| compound | space group | case | method | remark | result | measured |
|---|---|---|---|---|---|---|
| Ca2ScS3 | P-3m1 | - | PET-OMat-S (machine-learned potential) | - | volume per atom 21.1 A^3/atom | - |
| InGaZnO4 | R3m | -4.5% uniaxial strain along [11-20] | LC-ωPBE | - | computed lowest direct bandgap 8.390 eV; strain-induced change in total energy 14.83 meV atom⁻¹; longitudinal stress in uniaxial tension (+) or compression (−) -9.357 GPa | unstrained InGaZnO4 (R-3m): band gap = 3.27 eV (powder, optical gap) |
| Hf4N | Pm-3m | - | r2SCAN | - | mean density of states in a window of roughly ±0.2 eV centred on EF 0.823 states/eV per atom; Voigt–Reuss–Hill shear modulus 87.38 GPa; VRH Young's modulus 220.8 GPa; elastic constant C11 245.4 GPa; elastic constant C12 110.7 GPa; elastic constant C44 104.0 GPa | - |
| RbLiSeO4 | F-43m | - | MACE-MPA-0+D3(BJ) (machine-learned potential) | - | lowest ω_opt(Γ) (< 0 if imaginary) -130.4 cm^-1 | - |
| Sr2ZnSbBi | Pmmn | - | optB88-vdW | doubtful: it includes the strain energy of another functional's geometry | ΔEf -0.89 eV/atom | - |
| MoVN | P3m1 | - | r2SCAN | - | electrical resistivity at 300 K 25.0 μΩ-cm | - |
| TiMo3 | Fm-3m | - | r2SCAN | - | electrical resistivity at 300 K 8.6 μΩ-cm | - |
| BaGaAlSe4 | P4/nbm | +1.5% biaxial strain in the (001) plane | r2SCANh | - | computed lowest direct bandgap 3.256 eV | - |